PBE run on rhombohedral LaTaP₂F₂ [R3̄m, No. 166] finished: atomic volume = 19.3 A^3/atom
SCAN run on orthorhombic KNbO₃ finished: calculated direct band gap = 3.553 eV
PBE run on monoclinic Pt₂GeSi [Pm, No. 6] finished: atomic volume = 15.7 A^3/atom
LDA run on Sn2CO2 [I-4m2], at 3 GPa finished: atomic volume = 13.7 A^3/atom
r²SCAN run on rhombohedral WMoN₂ [R3, No. 146] (remark: doubtful: it includes the strain energy of another functional's geometry) finished: enthalpy of formation = -0.37 eV/atom
PBE run on trigonal Hf₂SSe₂Te [P3m1, No. 156], P3m1 chemical order, 20% hetero-pairs finished: electronic density of states near the Fermi level (within about 0.4 eV) = 0.174 states/eV per atom
PET-OMat-S (machine-learned potential) run on monoclinic BaGa₂As₂ [P2₁/c, No. 14] finished: atomic volume = 26.9 A^3/atom [measured: volume = 25.62 Å³/atom (200 K, diffraction)]
PBE run on orthorhombic MnCoPd₃Cu₃ [Pmm2, No. 25] finished: spin polarization near EF = -63.55 %, highest spin magnetic moment among all atomic sites = 3.918 μB
PBEsol run on rhombohedral Ag₂TaNbO₆ [R3, No. 146], (0001) plane strained biaxially by +3% finished: atomic volume = 12.3 A^3/atom
PBE run on trigonal In₂GaP₃ [P3m1, No. 156] finished: directionally averaged hole effective mass (harmonic mean) = 0.119 m0
SevenNet-0+D3(BJ) (machine-learned potential) run on zinc-blende HgO (remark: doubtful: the cell is unstable against strain in DFT) finished: Voigt–Reuss–Hill shear modulus = 7.49 GPa, Hill-averaged Young's modulus = 21.86 GPa, single-crystal elastic constant C11 = 95.69 GPa, single-crystal elastic constant C12 = 88.72 GPa, single-crystal elastic constant C44 = 12.42 GPa
r²SCAN run on ZrSnS₄, sheet, εyy = +2.4%, other strain components zero, y in-plane and ⊥ shortest lattice vector finished: lowest optical phonon frequency at Γ (imaginary shown as negative) = 42.26 cm^-1
PBE run on tetragonal Ti₂PdZn [P4/mmm, No. 123], -3% equibiaxial strain in (001), other strain components zero finished: electronic density of states near the Fermi level (within about 0.2 eV) = 0.961 states/eV per atom, average Fermi velocity = 2.781 10⁵ m/s
PET-MAD-S 1.6 (machine-learned potential) run on Si4Ge3C [P-43m], +1.5% biaxial strain in the (001) plane finished: E(ε) − E(0) = 4.296 meV/atom, half-trace of the in-plane stress tensor (compression negative) = 2.490 GPa
r2SCAN0+D4 run on tetragonal In₂AsP [P4̄m2, No. 115] finished: calculated energy band gap = 1.47 eV
GW (G0W0 from PBE) run on trigonal ScCu₂GaO₄ [P3̄m1, No. 164] finished: calculated energy band gap = 1.96 eV
PBE run on rhombohedral SrAl₂ZrO₆ [R32, No. 155] finished: length of lattice vector a = 5.314 Å, lattice constant c = 12.94 Å, density = 5.176 g cm⁻³, average distance from each atom to its closest neighbor = 1.977 Å
PBE run on orthorhombic In₄AsSb₃ [Amm2, No. 38] (remark: doubtful: it includes the strain energy of another functional's geometry) finished: enthalpy of formation = -0.13 eV/atom
SevenNet-0 (machine-learned potential) run on monoclinic Nb₄SiCN₂ [C2/m, No. 12], (001) plane strained biaxially by +3% finished: E(ε) − E(0) = 20.32 meV/atom, half-trace of the in-plane stress tensor (compression negative) = 8.233 GPa
LDA run on B2 NbRu [Pm3̄m, No. 221] finished: density = 10.67 g cm⁻³, average distance from each atom to its closest neighbor = 2.696 Å, length of lattice vector a = 3.114 Å, average Nb-site bond length (8 nearest neighbors) = 2.696 Å [measured: a = 3.176 Å (β austenite, B2, high-temperature phase)]
PBE run on orthorhombic SnGeO₄ [Cmmm, No. 65] (remark: without LO-TO splitting) finished: top zone-centre optical mode = 727 cm^-1
RPBE run on trigonal AgInTe₂ [P3m1, No. 156] finished: enthalpy of formation = -0.21 eV/atom [measured: AgInTe2 (I-42d): formation enthalpy = -123 kJ/mol, or -0.3187 eV/atom]
rev-vdW-DF2 run on tetragonal PbGeO₂ [P4/nmm, No. 129] finished: directionally averaged hole effective mass (harmonic mean) = 1.492 m0
r²SCAN run on Ga-II [I4̄3d, No. 220] finished: atomic volume = 17.8 A^3/atom [measured: Ga (Cmcm): volume = 18.68 Å³/atom (257 K, diffraction)]